Simulation summary

crystal, space group, case, measured, theory, remark, result
AgCd2AlTe4, Amm2, -, -, hybrid DFT (HSE06), -, calculated largest energy gap near the Fermi level 1.049 eV; calculated energy separation between the highest filled and lowest empty states 1.049 eV
CrB-type ZrNi, -, "(010) surface, 4.9 Å thick", -, DFT-PBEsol, -, surface energy per unit area 1.72 J/m^2
MnB2, P6/mmm, "Ag substituting for Mn, 1 in 8", -, DFT-PBEsol, doubtful, energy of substitution 5.01 eV
Hf2Zr2Te4SSe3, -, atomically thin sheet, -, DFT-PBEsol, -, workfunction 5.02 eV
MoSeTe, Pm, -, -, PBE+D3(BJ), -, lowest zone-centre optic mode frequency (negative when imaginary) 93.75 cm⁻¹
α-GaTe, -, "atomically thin sheet, number of layers: 2", "GaTe (C2/m): band gap 1.67 eV (nanostructure, 4 layers, room-temperature photoluminescence peak)", PBE+D3, "doubtful: the k-mesh, or the interpolation on it, may be too coarse", calculated E_g (direct) 0.970 eV
Ti3NbSi8, Amm2, "As substituting for Si (next to 2 Nb, 4 Si and 2 Ti), 12.5% As", -, DFT-PBE, -, "near-Fermi-level density of states (DOS, window half-width ≈ 0.4 eV) 0.432 states/eV per atom"
WTiIr2O8, Immm, "(010) surface, 9.7 Å film", -, PET-OMat-S (machine-learned potential), -, surface energy per unit area 1.20 J/m^2